First-principles data

Within mBJ, RbBe4As3 (space group P4/mmm) (on the lattice of KBe4As3) is found to have a calculated smallest direct gap of 1.389 eV.

Li6PO5Br (space group F-43m) (on the lattice of Li6PO5Cl) was studied in DSH, where its calculated smallest direct gap equals 9.309 eV.

Within GW (G0W0@HSE06), CaCu2SiSe4 (space group I-42m) (on the lattice of CaCu2SiS4) (remark: doubtful: the k-mesh, or the interpolation on it, may be too coarse) is found to have a calculated smallest direct gap of 2.276 eV.

In the lab, SbInSe3 (Pnma) shows a band gap of 0.92 eV (optical measurement). Within LDA, SbInSe3 (space group R3c) is found to have a calculated smallest direct gap of 0.881 eV.

Cs2TiF4Cl2 (space group C2/m) (at 1 GPa) was studied in HSE06, where its calculated smallest direct gap equals 4.943 eV.

When unstrained Bi2Te3 (R-3m) is measured, the smallest direct gap is 0.18 eV. rhombohedral Bi2Te3 (space group R-3m) (+3% uniaxial strain along [11-20], other dimensions held) was studied in rev-vdW-DF2, where its calculated smallest direct gap equals 0.223 eV.

CaPbO3 (space group C2/m) was studied in HSE06, where its calculated smallest direct gap equals 2.468 eV.

Cs2HgClBr3 (space group Immm) (+1% biaxial strain in the (100) plane, other dimensions held) was studied in HSE06, where its calculated smallest direct gap equals 3.108 eV.